Computed values

At the HSE06+D3(BJ) level, Hg3GeS4 [P1, #1] shows a calculated band gap of 2.45 eV. At the DD-r2SCANH level, LiTlI2 [Cmcm, #63] shows a calculated band gap of 4.47 eV. At the HSE06 level, InAlN2 [R-3m, #166] ((0001) biaxial strain, ε = +1.2%) shows a calculated band gap of 2.90 eV. Measurements on Al0.5In0.5N (alloy, wurtzite, P63mc) find an optical gap of 2.56 eV (film, sputtered on sapphire, degenerate n-type 10^20-10^21 cm-3, Burstein-Moss shifted). At the SCAN0 level, Cs3Li3P2 [R-3m] shows a calculated band gap of 2.84 eV. According to HSE06, Sr4Bi2O [I4mm, #107] has a calculated band gap of 1.50 eV. According to HISS+SOC, Si2Ge3 [Imma, #74] has a calculated band gap of 1.19 eV. Experiment gives Si0.4Ge0.6 (alloy, amorphous) an optical gap of 1.53 eV (film, hydrogenated (about 10 at.% H), E04 gap (absorption 10^4 cm-1), photothermal deflection spectroscopy). At the HSE06 level, La3Sn2Ga [P-3m1, #164] shows a calculated band gap of 0.00 eV. According to HSE06, Mo3Se4Te2 [P-3m1, #164] has a calculated band gap of 0.00 eV. According to rVV10, LaHBrI [R3m, #160] (lattice parameters set to LaFBrI values) has a calculated band gap of 3.05 eV. According to LC-ωPBE, Ba2GaTaO6 [Fm-3m, #225] (lattice parameters set to Ba2InTaO6 values) has a calculated band gap of 10.50 eV. At the HISS+SOC level, Ga6PAs2Sb3 [P3m1] (on the lattice of In6PAs2Sb3) (remark: doubtful: so small a gap may close between the k-points) shows a calculated band gap of 0.02 eV. According to N12, Heusler TiNi2Ga has a calculated band gap of 0.00 eV. According to HSE06, Cu2ZnGeSe4 [I-4] has a calculated band gap of 1.16 eV. Experiment gives it a band gap of 1.38 eV (powder, diffuse reflectance). According to GGA-PBEsol, In3Ga3As4Bi2 [P3m1, #156] (lattice parameters set to In3Ga3As4Sb2 values) has a calculated band gap of 0.00 eV. According to WC, CsKBrI [R3m, #160] ([0001] axis strained uniaxially by +2%) has a calculated band gap of 3.74 eV. At the r²SCAN level, Ag2MnPbS4 [I-42m, #121] shows a calculated band gap of 0.00 eV. At the HSE06 level, Ge2C [I-4m2, #119] (remark: doubtful) shows a calculated band gap of 0.44 eV. At the HSE06 level, Rb2H2S [C2/c, #15] shows a calculated band gap of 4.28 eV. At the SCAN level, TaPt2Cu [Pmmm, #47] shows a calculated band gap of 0.00 eV. According to GW (G0W0@r2SCAN), BAl2N3 [Cmc21] has a calculated band gap of 6.46 eV. According to LDA, InGa2AlP4 [P3m1, #156] has a calculated band gap of 0.90 eV. At the r2SCAN+D4 level, MgBe2Se3 [Cc] shows a calculated band gap of 3.18 eV. At the HSE06 level, Rb3TlCl4 [I4/mmm, #139] ((100) biaxial strain, ε = -3%) shows a calculated band gap of 4.61 eV. According to HSE06, Ti3Ir2Pt [P4/mmm] (+2.4% biaxial strain in the (001) plane, other dimensions held) has a calculated band gap of 0.00 eV.